Simulation summary

CuZnS2 (P3m1), (11-20) surface, 5.6 Å film / r2SCAN meta-GGA / WF 6.0 eV
AuTl2(101) surface (I4/mcm, No. 140), t_film = 4.4 Å / GGA-PBEsol / WF 3.8 eV
MgPb2(11-20) surface (P-6m2, No. 187), t_film = 5.2 Å / GGA-PBEsol / WF 3.8 eV
TaMoCN(11-20) surface (P3m1, No. 156), t_film = 8.8 Å / GGA-PBE / WF 3.9 eV
3R-NbS2 (R3m, No. 160), 2D sheet, number of layers: 3 / PBE+D3(BJ) / WF 6.1 eV
HfTaS2Se2 (Pm, No. 6), 2D sheet, 1L / PBE+D3(BJ) (remark: doubtful) / WF 5.1 eV
CrCS (Pmn21), (100) surface, 7.2 Å film / GGA-PBEsol (remark: doubtful) / WF 4.9 eV
HfCd (P4/nmm), (110) surface, 6.4 Å film / r2SCAN+D3(BJ) / WF 3.8 eV
Cu3Ga(0001) surface (P63/mmc, No. 194), t_film = 6.4 Å / GGA-PBE / WF 4.7 eV
CoCu(10-10) surface (P63/mmc, No. 194), t_film = 6.4 Å / GGA-PBEsol / WF 4.9 eV
MoPAs(010) surface (Cmc21, No. 36), t_film = 5.8 Å / GGA-PBE / WF 4.8 eV
AgNiAl(110) surface (I4mm, No. 107), t_film = 10.6 Å / GGA-PBE / WF 4.6 eV
C49-TiSi2(100) surface, t_film = 3.5 Å / DFT-LDA / WF 4.6 eV; vs expt.: TiSi2 (Fddd): work function = 4.53 eV (photoemission in ultrahigh vacuum)
GeBi2S2Te2, Br(S) defect (6-fold site) in a sheet, 1 out of 8 / GGA-PBE (remark: doubtful) / WF 4.7 eV
ordered Hf0.5Zr0.5, (11-20)-cut slab, ca. 8 Å thick, outermost hafnium exchanged for gallium / GGA-PBEsol / WF 3.6 eV
In2Al5(100) surface (C2/m, No. 12), t_film = 4.5 Å / GGA-PBE / WF 3.9 eV
beta-Sn (I41/amd), (110) surface, 12.6 Å film / GGA-PBE / WF 4.3 eV; vs expt.: Sn (I41/amd): work function = 4.5 eV
Ti2PbBiO6 (R3, No. 146), 2D sheet, number of layers: 2 / DFT-LDA (remark: doubtful) / WF 3.1 eV
L10 PdAu (P4/mmm), (110) surface, 8.0 Å film / GGA-PBE / WF 5.3 eV
TiSi, (010)-cut slab, approximately 10 Å thick / DFT-LDA / WF 3.9 eV
Fe2Ni3, (001)-cut slab, around 13 Å thick, {110} surface in the parent cubic setting / GGA-PBE / WF 4.4 eV
TiSSe, sheet / GGA-PBEsol / WF 5.5 eV
CoNi2Si6 (I4/mmm), (100) surface, 5.7 Å film / GGA-PBEsol / WF 5.1 eV
Na6PbO5(100) surface (I4mm, No. 107), t_film = 3.9 Å / GGA-PBE / WF 3.5 eV